DFT results

rigid-ion Morse (force field) run on cubic BaZrO3 (Pm-3m), +2.25% uniaxial strain along [001] finished: cell volume per atom = 15.0 Å3/atom [measured: unstrained BaZrO3 (Pm-3m): volume = 14.73 Å³/atom (diffraction)]
DFT (LDA) run on TaWS2Se2 (P3m1), +1% (0001) biaxial strain, out-of-plane dimension fixed finished: theoretical Eg = 0.00 eV
DFT-PBE run on intermetallic PrYAl4 (F-43m), biaxial ε∥ = -1%, (001) plane (remark: doubtful: the cells may be in different spin or electronic states, so their differences needn't come from the stated change) finished: magnetic moment = 0.42 Bohr magnetons per atom
GFN1-xTB (tight binding) run on Si11C (Pm) finished: cell volume per atom = 20.0 Å3/atom
DFT-PBE run on B2 cobalt monosilicide finished: magnetic moment = 0.29 Bohr magnetons per atom
HSE06@PBE run on thortveitite-type cadmium diarsenate, -3.6% axial strain in the [001] direction finished: theoretical Eg = 3.41 eV
DFT-r2SCAN run on TaRe3S4Te4 (R3m) finished: theoretical Eg = 0.00 eV
GFN1-xTB (tight binding) run on Si3Ge2Sn (P3m1), biaxial ε∥ = +0.5%, (0001) plane (remark: without LO-TO splitting) finished: highest phonon wavenumber at q = 0 (without LO–TO splitting) = 450 cm-1
DFT-PBE run on intermetallic SmNiCu4Al7 (Imm2) finished: lattice constant a = 5.101 angstrom, lattice constant b = 8.806 angstrom, c-axis lattice parameter = 8.687 angstrom
optB88-vdW run on Cs4Sn3S3 (Fmm2) finished: theoretical Eg = 0.00 eV
MACE-MPA-0 (machine-learned potential) run on Ca6SiGeO2 (Imm2) finished: ΔEf = -1.59 eV/atom
DFT-r2SCAN run on VSn2S2Se4 (C2/m) finished: electronic density of states near the Fermi level (within about 0.2 eV) = 0.444 states/eV per atom, degree of spin polarisation around EF = 64.87 %, maximum local spin moment = 1.392 Bohr magnetons
DFT-PBEsol run on Ni3Ga4 (C2/m), +3% shear strain between [010] and [100] finished: electronic density of states near the Fermi level (within about 0.2 eV) = 0.460 states/eV per atom, energy relative to the unstrained structure = 1.315 meV/atom, shear stress τ = 1.009 GPa
DFT-PBEsol run on GaSb3SeTe5 (Imm2), +1% axial strain in the [010] direction finished: lattice constant a = 4.257 angstrom, lattice constant b = 6.189 angstrom, c-axis lattice parameter = 21.95 angstrom, theoretical density = 6.616 g/cm³, average nearest-neighbor distance = 2.996 angstrom, shortest bond length from Ga to its first coordination sphere = 2.952 angstrom
DFT-r2SCAN run on Zr3Ge3N8 (R3) finished: lattice constant a = 9.501 angstrom, c-axis lattice parameter = 6.875 angstrom, theoretical density = 5.595 g/cm³, average nearest-neighbor distance = 1.892 angstrom, shortest bond length from Zr to its first coordination sphere = 2.008 angstrom, longest center-to-vertex distance in the Zr coordination polyhedron = 2.204 angstrom
DFT-r2SCAN run on lead difluoride (P212121), lattice fixed to that of SnF2 (remark: doubtful) finished: hole effective mass mh* harmonically averaged over directions = 2.528 m₀